orthorhombic Hf<sub>3</sub>Ru<sub>6</sub>InGa<sub>2</sub> (Immm); DFT-HSE06; cell volume per atom: 16 Å3/atom
tetragonal CuAgGa<sub>2</sub>Se<sub>4</sub> (I-4); DFT-r2SCAN; cell volume per atom: 23 Å3/atom
CaLaAgCu (F-43m); r²SCAN+SOC; cell volume per atom: 25 Å3/atom
tetragonal Cu<sub>2</sub>CaGeTe<sub>4</sub> (I-42m), -0.8% biaxial strain parallel to (100); DFT-PBEsol; cell volume per atom: 29 Å3/atom
2H-TaS<sub>2</sub> (P6<sub>3</sub>/mmc), [11-20] axis strained uniaxially by +1.5%; HSE06+D3(BJ); cell volume per atom: 18 Å3/atom; vs lab value: unstrained TaS2 (P63/mmc): volume 19.18 Å³/atom (diffraction)
trigonal La<sub>3</sub>LuO<sub>6</sub> (P3m1), [0001] axis strained uniaxially by +1.2%; PET-OMat-S (machine-learned potential); cell volume per atom: 16 Å3/atom
monoclinic Sr<sub>2</sub>TiZrO<sub>6</sub> (C2/m); DFT-HSE06; cell volume per atom: 13 Å3/atom
rhombohedral InAl<sub>3</sub>PSb<sub>3</sub> (R3m); DFT-HSE06; cell volume per atom: 28 Å3/atom
tetragonal Zr<sub>3</sub>CuZn<sub>2</sub> (P4mm); DFT (LDA) (remark: doubtful: it relaxed to a cell whose proportions differ from the given one's by over 8%); cell volume per atom: 17 Å3/atom
monoclinic Ru<sub>5</sub>Ge (P2/m), [010] axis strained uniaxially by +2%; SOGGA; cell volume per atom: 14 Å3/atom
hexagonal WRu<sub>5</sub> (P-62m); PET-OMAD-S (machine-learned potential); cell volume per atom: 14 Å3/atom
tetragonal ordered Ge<sub>0.2</sub>Si<sub>0.8</sub> (I-4m2); DFT (LDA); cell volume per atom: 20 Å3/atom
monoclinic Sr<sub>2</sub>ThLi<sub>2</sub>S<sub>5</sub> (C2/m); DFT-PBEsol; cell volume per atom: 22 Å3/atom
GaSb, +1.2% biaxial strain parallel to (111); DFT-r2SCAN; cell volume per atom: 29 Å3/atom
monoclinic HfZr<sub>2</sub>Ti<sub>3</sub>N<sub>6</sub> (C2/m); DFT-r2SCAN; cell volume per atom: 11 Å3/atom
monoclinic In<sub>2</sub>C<sub>3</sub>N<sub>6</sub> (C2/m), [100] axis strained uniaxially by -3%; DFT-HSE06; cell volume per atom: 12 Å3/atom
tetragonal V<sub>4</sub>CuRe<sub>3</sub>As<sub>4</sub> (I4mm); DFT-r2SCAN; cell volume per atom: 14 Å3/atom
trigonal Sc<sub>2</sub>InAl<sub>3</sub>N<sub>6</sub> (P-3m1), +1.6% biaxial strain parallel to (0001); PET-OMAD-S (machine-learned potential); cell volume per atom: 10 Å3/atom
tetragonal Ti<sub>2</sub>Rh (I4/mmm), +0.5% biaxial strain parallel to (100); DFT-r2SCAN; cell volume per atom: 15 Å3/atom
Mg4TaO5 (I4/m); DFT-PBEsol; cell volume per atom: 10 Å3/atom
tetragonal Ta<sub>2</sub>NbW<sub>3</sub> (P4/mmm); DFT-r2SCAN; cell volume per atom: 17 Å3/atom
AlHfPd2 (P4/mmm); MACE-MPA-0 (machine-learned potential); cell volume per atom: 16 Å3/atom
tetragonal KLiO (P4/nmm); DFT (LDA); cell volume per atom: 12 Å3/atom
hexagonal W<sub>3</sub>N (P6<sub>3</sub>22); DFT-r2SCAN; cell volume per atom: 13 Å3/atom
tetragonal Pt<sub>4</sub>Sb (I4/m); PET-MAD-S 1.6 (machine-learned potential); cell volume per atom: 16 Å3/atom
tetragonal Mg<sub>2</sub>Cd<sub>2</sub>ZnSe<sub>5</sub> (I-4m2); DFT-r2SCAN; cell volume per atom: 27 Å3/atom
tetragonal KGaSe<sub>2</sub> (I-42d); B1WC; cell volume per atom: 28 Å3/atom
tetragonal KSbTe<sub>2</sub> (P4mm); BEEF-vdW; cell volume per atom: 41 Å3/atom
MgCu5 (P-62m); EAM (force field); cell volume per atom: 14 Å3/atom
orthorhombic Mo<sub>2</sub>WH<sub>3</sub> (Cmcm); r²SCAN+SOC; cell volume per atom: 9 Å3/atom
orthorhombic Sc<sub>2</sub>BiSbO<sub>8</sub> (Immm); DFT-r2SCAN; cell volume per atom: 12 Å3/atom
orthorhombic Rb<sub>3</sub>I<sub>2</sub>Cl (Cmcm); r²SCAN+rVV10; cell volume per atom: 44 Å3/atom